First-principles data

Within r²SCAN+rVV10, C₇H₇NO₂S (P2₁/c, monoclinic) is found to have a computed minimum direct band gap of 2.16 eV.
Within r²SCAN, Hf₂TiP₂ (P4/mbm, tetragonal) is found to have an ω_p of 2.57 eV, a Fermi velocity v_F (rms) of 3.73 ×10⁵ m/s, a ρ·λ of 29.9 ×10⁻¹⁶ Ω m², a minimum plasma energy ħω_p of 2.48 eV, a maximum plasma frequency of 2.62 eV and a resistivity–mean free path product along the best axis of 29.8 ×10⁻¹⁶ Ω m².
Within r²SCAN, divanadium nitride (V₂N) (Pbcn, orthorhombic) is found to have an average partial charge on vanadium by Bader partitioning of 0.89 e and an average partial charge on nitrogen by Bader partitioning of -1.78 e.
Within r²SCAN, V₅Mo₃ (P4/mmm, tetragonal) is found to have an unscreened Drude ħω_p of 6.71 eV, a smallest principal value of unscreened ħω_p of 5.78 eV, a lowest plasmon frequency of 11.23 eV, a quasi-static Q_LSPR (−ε_1/ε_2) at 633 nm of 0.06, a solar absorptance of an opaque sample of 33 % and a visible transmittance T_vis at a film thickness of 10 nm of 14 %.
Within r²SCAN, L21 Mn₂VSi is found to have a mean atomic spin moment of manganese including its induced spin density of 0.77 Bohr magnetons and a mean atomic spin moment of vanadium including its induced spin density of 0.54 Bohr magnetons.
Within r²SCAN+rVV10, C₁₇H₁₇ClO₄ (P-1, triclinic) is found to have a convex hull distance ΔE_hull of 198 meV atom⁻¹, a cohesion energy of 4.95 eV/atom and a crystal density of 1.48 g/cm3.
Within r²SCAN, Y₅ZnS₄ (I4/m, tetragonal) is found to have a ΔH_f of -1.90 eV/atom.
Within r²SCAN, CeCr₄Al₈ (I4/mmm, tetragonal) is found to have an elastic stiffness constant C11 of 224 GPa, an elastic stiffness constant C12 of 20.9 GPa, an elastic stiffness constant C13 of 35.0 GPa, an elastic stiffness constant C33 of 178 GPa, an elastic stiffness constant C44 of 86.4 GPa and an elastic stiffness constant C66 of 71.1 GPa.
SrAgSn3 (I4mm) was studied in r²SCAN, where its number of 4d electrons per silver atom in filled states equals 9.8, its occupied Ag 4d band centre relative to E_F equals -5.60 eV, its number of 5s electrons per tin atom in filled states equals 1.6, its occupied Sn 5s band centre relative to E_F equals -7.34 eV, its number of 5p electrons per tin atom in filled states equals 2.9 and its occupied Sn 5p band centre relative to E_F equals -3.07 eV.
Within r²SCAN+rVV10, C₂H₆CdCl₂N₁₀ (P2₁/c, monoclinic) is found to have a convex hull distance ΔE_hull of 198 meV atom⁻¹, a cohesion energy of 4.08 eV/atom and a crystal density of 2.47 g/cm3.
platinum silicide (PtSi) (P6₃/mmc, hexagonal) was studied in r²SCAN, where its cell volume per atom equals 15.8 Å^3/atom. As measured, PtSi (Pnma) has a volume of 14.95 Å³/atom (diffraction).
Within r²SCAN, Zn₃Sn₂O₇ (Cmc2₁, orthorhombic) is found to have a DOS effective mass m_d* of the conduction band of 0.21 m0, an electron effective density of states (Nc) at 300 K of 2.5e+18 per cm³, a spacing of the two lowest CBs of 2.73 eV, an effective mass (holes) of 2.7 m0, a density of states effective mass of holes of 4.2 m0 and an effective valence band density of states (300 K) of 2.2e+20 per cm³.
Tl₂NbOF₅ (I4mm, tetragonal) was studied in r²SCAN+rVV10, where its nearest-neighbour bond length d(Nb–O) equals 1.77 Å, its nearest-neighbour bond length d(Nb–F) equals 1.94 Å and its nearest-neighbour bond length d(Tl–F) equals 2.90 Å.
Within r²SCAN, CaRu₄P₁₂ skutterudite is found to have a main component V_zz of the EFG tensor at Ca of 0.00 ×10²¹ V/m², a main component V_zz of the EFG tensor at Ru of 9.71 ×10²¹ V/m², an asymmetry parameter of the electric field gradient at Ru of 0.00, a magnitude of e²qQ/h at the Ru site of 108 MHz, a highest zero-field quadrupole resonance frequency of the Ru nuclei of 32.4 MHz and a main component V_zz of the EFG tensor at P of -4.86 ×10²¹ V/m².
Li4CaN2 (I41/amd) was studied in r²SCAN, where its cell volume per atom equals 12.8 Å^3/atom.
NaLiNi(PO₄)F (P2₁/c, monoclinic) was studied in r²SCAN+U, where its main component V_zz of the EFG tensor at Na equals -0.57 ×10²¹ V/m², its asymmetry parameter of the electric field gradient at Na equals 0.35, its magnitude of e²qQ/h at the Na site equals 1.44 MHz, its highest zero-field quadrupole resonance frequency of the Na nuclei equals 0.735 MHz, its main component V_zz of the EFG tensor at Li equals 0.119 ×10²¹ V/m² and its asymmetry parameter of the electric field gradient at Li equals 0.82.
Within r²SCAN+rVV10, Tl₂CePuSe₄ (P2/m, monoclinic) is found to have a cell volume per atom of 30.4 Å^3/atom.
Within r²SCAN+rVV10, SrEuBr₂F₂ (P4mm, tetragonal) is found to have a main component V_zz of the EFG tensor at Sr of 2.54 ×10²¹ V/m², an asymmetry parameter of the electric field gradient at Sr of 0.00, a magnitude of e²qQ/h at the Sr site of 18.7 MHz, a highest zero-field quadrupole resonance frequency of the Sr nuclei of 3.12 MHz, a main component V_zz of the EFG tensor at Eu of 4.97 ×10²¹ V/m² and an asymmetry parameter of the electric field gradient at Eu of 0.00.
LaAg₂Al₅ (Immm, orthorhombic) was studied in r²SCAN, where its main component V_zz of the EFG tensor at La equals 6.78 ×10²¹ V/m², its asymmetry parameter of the electric field gradient at La equals 0.74, its magnitude of e²qQ/h at the La site equals 33.8 MHz, its highest zero-field quadrupole resonance frequency of the La nuclei equals 6.81 MHz, its main component V_zz of the EFG tensor at Ag equals -1.09 ×10²¹ V/m² and its asymmetry parameter of the electric field gradient at Ag equals 0.82.
Within r²SCAN, In₁₂GaSn₃ (P4/mmm, tetragonal) is found to have a density of states at the Fermi level of 0.45 per eV per atom.
KCrP2Se2S5 (C2) was studied in r²SCAN+rVV10, where its convex hull distance ΔE_hull equals 2 meV atom⁻¹, its cohesion energy equals 3.62 eV/atom and its crystal density equals 2.98 g/cm3.
half-Heusler TiNiSb was studied in r²SCAN, where its mean atomic spin moment of titanium including its induced spin density equals 0.57 Bohr magnetons.
Within r²SCAN, Na₂UO₂Se₂ (C2/m, monoclinic) is found to have an electron band mass of 11.00 m0.
Within r²SCAN, Cs3AcAs2O6 (P-3m1) is found to have a nearest-neighbour bond length d(As–O) of 1.77 Å, a nearest-neighbour bond length d(Ac–O) of 2.50 Å and a nearest-neighbour bond length d(Cs–O) of 3.16 Å.
LaSc3Pt2 (Pmc21) was studied in r²SCAN, where its average QTAIM atomic volume of La equals 23.5 Å³, its average QTAIM atomic volume of Sc equals 12.5 Å³ and its average QTAIM atomic volume of Pt equals 36.7 Å³.
PrPd₂Al (Pnma, orthorhombic) was studied in r²SCAN, where its ρλ along the worst axis equals 25.5 ×10⁻¹⁶ Ω m².
Within r²SCAN, MgAs₂ (I4₁22, tetragonal) is found to have an elastic stiffness constant C11 of 52.0 GPa, an elastic stiffness constant C12 of 38.8 GPa, an elastic stiffness constant C13 of 29.2 GPa, an elastic stiffness constant C33 of 89.3 GPa, an elastic stiffness constant C44 of 26.8 GPa and an elastic stiffness constant C66 of 33.8 GPa.
Na₂U₂SiO₈F₂ (I4₁/amd, tetragonal) was studied in r²SCAN, where its ΔH_f equals -3.16 eV/atom.
La2CuScTe5 (Cmc21) was studied in r²SCAN+rVV10, where its electron band mass equals 0.58 m0.
Within r²SCAN shifted to the HSE06 gap, calcium hexafluoroplatinate (CaPtF₆) (P-31c, trigonal) is found to have a refractive index in the long-wavelength limit of 1.59, an ε_inf of 2.51, a refractive index n (λ = 589 nm) of 1.60, a static electronic birefringence of 0.019, a double refraction for 589 nm light of 0.020 and an Abbe number V_d of 51.
Within r²SCAN, Au2PdSn (P4/mmm) is found to have a ΔH_f of -0.15 eV/atom.
Within r²SCAN, Mg2CoRh9 (P4/mmm) is found to have a number of 3d electrons per cobalt atom in filled states of 7.6, an occupied Co 3d band centre relative to E_F of -2.95 eV, a number of 4d electrons per rhodium atom in filled states of 8.3 and an occupied Rh 4d band centre relative to E_F of -2.63 eV.